Formula & Symmetry & Case & measured & Functional & Remark & Result \\
\hline
PdFe$_{2}$Ru & P4/mmm & - & - & DFT-PBEsol & not the ground state & N(E) within ~0.2 eV of E$_{F}$ 1.566 states/eV per atom; Fermi velocity averaged over the Fermi surface 2.021 10⁵ m/s; spin polarization P close to the Fermi level -25.28 %; maximum local spin moment 2.829 μB \\
TiMg & R-3m & - & - & DFT (LDA) & - & N(E) within ~0.2 eV of E$_{F}$ 0.753 states/eV per atom; Fermi velocity averaged over the Fermi surface 2.897 10⁵ m/s \\
Hf$_{2}$N & P4$_{2}$/mnm & +3.6% biaxial strain in the (001) plane, other dimensions held & - & DFT-PBEsol & - & N(E) within ~0.2 eV of E$_{F}$ 0.442 states/eV per atom; elastic strain energy 54.87 meV atom⁻¹; average in-plane stress (σ$_{xx}$ + σ$_{yy}$)/2 (tensile > 0) 14.83 GPa \\
BiPb$_{2}$AsS$_{6}$ & C2/m & - & - & DFT (LDA) & - & N(E) within ~0.2 eV of E$_{F}$ 0.613 states/eV per atom \\
ZrTaN$_{2}$ & P-6m2 & - & - & LAK & - & N(E) within ~0.2 eV of E$_{F}$ 0.373 states/eV per atom \\
Ti$_{2}$NbZrSi$_{4}$ & Pmmm & at 2.5 GPa & - & DFT-PBEsol & - & N(E) within ~0.2 eV of E$_{F}$ 0.551 states/eV per atom \\
CuZrHf & I4mm & - & - & DFT-PBEsol & - & N(E) within ~0.2 eV of E$_{F}$ 0.536 states/eV per atom; Fermi velocity averaged over the Fermi surface 4.077 10⁵ m/s \\
TaSiAs & P4/nmm & +1% biaxial strain in the (001) plane, other dimensions held & - & DFT-PBE & - & N(E) within ~0.2 eV of E$_{F}$ 0.269 states/eV per atom \\
Tl3Mg & P63/mmc & +3% uniaxial strain along [11-20] & - & DFT (LDA) & - & N(E) within ~0.2 eV of E$_{F}$ 0.450 states/eV per atom; elastic strain energy -0.308 meV atom⁻¹; applied uniaxial stress (σ > 0 for tension) 0.048 GPa \\
Mo$_{3}$WN$_{4}$ & P-6m2 & - & - & DFT-PBEsol & - & N(E) within ~0.2 eV of E$_{F}$ 0.360 states/eV per atom \\
HgPbO$_{2}$ & Pmma & - & - & revPBE & doubtful: it relaxed to a cell whose proportions differ from the given one's by over 8% & N(E) within ~0.2 eV of E$_{F}$ 0.170 states/eV per atom \\
In$_{2}$AuCu$_{2}$ & P3m1 & +1% biaxial strain in the (10-10) plane & - & DFT-r2SCAN & - & N(E) within ~0.2 eV of E$_{F}$ 0.241 states/eV per atom \\
Cr2AlB2 & Cmmm & -0.5% biaxial strain in the (100) plane & - & DFT-PBEsol & - & N(E) within ~0.2 eV of E$_{F}$ 0.465 states/eV per atom; elastic strain energy 0.797 meV atom⁻¹; average in-plane stress (σ$_{xx}$ + σ$_{yy}$)/2 (tensile > 0) -2.699 GPa \\
NaGaTe2 & - & sheet & - & PW91 & doubtful & N(E) within ~0.2 eV of E$_{F}$ 0.300 states/eV per atom \\
Ru2CuAl & Pmn21 & +4.5% biaxial strain in the (001) plane & - & DFT-PBEsol & - & N(E) within ~0.2 eV of E$_{F}$ 0.946 states/eV per atom; elastic strain energy 54.87 meV atom⁻¹; average in-plane stress (σ$_{xx}$ + σ$_{yy}$)/2 (tensile > 0) 14.84 GPa \\
CSi$_{7}$ & Cm & -1.5% biaxial strain in the (001) plane & - & GFN1-xTB (tight binding) & - & N(E) within ~0.2 eV of E$_{F}$ 0.038 states/eV per atom; elastic strain energy 4.890 meV atom⁻¹; average in-plane stress (σ$_{xx}$ + σ$_{yy}$)/2 (tensile > 0) -2.794 GPa \\
W$_{3}$V & Cmmm & +2.4% biaxial strain in the (010) plane, other dimensions held & - & r2SCAN+SOC & - & N(E) within ~0.2 eV of E$_{F}$ 0.490 states/eV per atom; Fermi velocity averaged over the Fermi surface 5.150 10⁵ m/s; elastic strain energy 33.12 meV atom⁻¹; average in-plane stress (σ$_{xx}$ + σ$_{yy}$)/2 (tensile > 0) 13.72 GPa \\
CuSnO2 & P4mm & - & - & LAK & doubtful & N(E) within ~0.2 eV of E$_{F}$ 0.276 states/eV per atom \\
MoTiS$_{2}$Se$_{2}$ & P3m1 & - & - & r2SCAN+rVV10 & doubtful & N(E) within ~0.2 eV of E$_{F}$ 0.181 states/eV per atom \\
Nb$_{2}$ZrHfSe$_{8}$ & - & two-dimensional (2D) nanosheet & - & GFN1-xTB (tight binding) & - & N(E) within ~0.2 eV of E$_{F}$ 1.151 states/eV per atom \\
cubic NbSrO$_{3}$ & - & - & - & LDA+SOC & doubtful & N(E) within ~0.2 eV of E$_{F}$ 0.248 states/eV per atom \\
GaCuSrP$_{2}$ & I-4m2 & on the lattice of BaCuGaP2 & - & DFT-PBEsol & doubtful & N(E) within ~0.2 eV of E$_{F}$ 0.068 states/eV per atom \\
NbTa$_{2}$C$_{3}$ & P-6 & on the lattice of Ta2NbN3 & - & PW91 & - & N(E) within ~0.2 eV of E$_{F}$ 0.710 states/eV per atom \\
SnNiCuAg & Pmn2$_{1}$ & - & - & MS2 & - & N(E) within ~0.2 eV of E$_{F}$ 0.434 states/eV per atom \\
MoAs$_{2}$ & C2/m & - & - & DFT-PBEsol & - & N(E) within ~0.2 eV of E$_{F}$ 0.350 states/eV per atom \\
Zr3NbC4 & R-3m & -2% biaxial strain in the (0001) plane & - & revTPSS & - & N(E) within ~0.2 eV of E$_{F}$ 0.266 states/eV per atom \\
CuMg$_{2}$Ge & F-43m & - & - & AM05 & - & N(E) within ~0.2 eV of E$_{F}$ 0.431 states/eV per atom; Fermi velocity averaged over the Fermi surface 9.102 10⁵ m/s \\
Sr2HfRuO6 & I4/m & +2.4% uniaxial strain along [110] & - & DFT-PBE & - & N(E) within ~0.2 eV of E$_{F}$ 0.285 states/eV per atom; spin polarization P close to the Fermi level -98.19 %; maximum local spin moment 1.403 μB; elastic strain energy 5.975 meV atom⁻¹; applied uniaxial stress (σ > 0 for tension) 6.118 GPa \\
ZnYSi & P-62m & - & - & DFT-r2SCAN & - & N(E) within ~0.2 eV of E$_{F}$ 0.574 states/eV per atom \\
R8 Ge & R-3 & - & Ge (Fd-3m): shear modulus = 55.3 GPa, Young's modulus = 138 GPa, microindentation hardness = 7.644 GPa; Ge (cubic, Fd-3m): Poisson's ratio = 0.278 & GFN1-xTB (tight binding) & - & N(E) within ~0.2 eV of E$_{F}$ 0.089 states/eV per atom; Voigt–Reuss–Hill shear modulus 34.15 GPa; modulus of elasticity (Hill average) 86.07 GPa; ΔE relative to P63/mmc 148.7 meV atom⁻¹; Voigt-Reuss-Hill Poisson ratio ν$_{VRH}$ 0.260; calculated Vickers hardness (empirical relation) 5.157 GPa \\
HgPbSe2 & P4/mmm & on the lattice of HgPbS2 & - & DFT-PBEsol & - & N(E) within ~0.2 eV of E$_{F}$ 0.232 states/eV per atom; Fermi velocity averaged over the Fermi surface 8.039 10⁵ m/s \\
C15 CaNi2 & Fd-3m & - & - & DFT-r2SCAN & - & N(E) within ~0.2 eV of E$_{F}$ 0.862 states/eV per atom; Voigt–Reuss–Hill shear modulus 43.52 GPa; modulus of elasticity (Hill average) 114.2 GPa; C11 148.8 GPa; C12 77.77 GPa; C44 49.88 GPa \\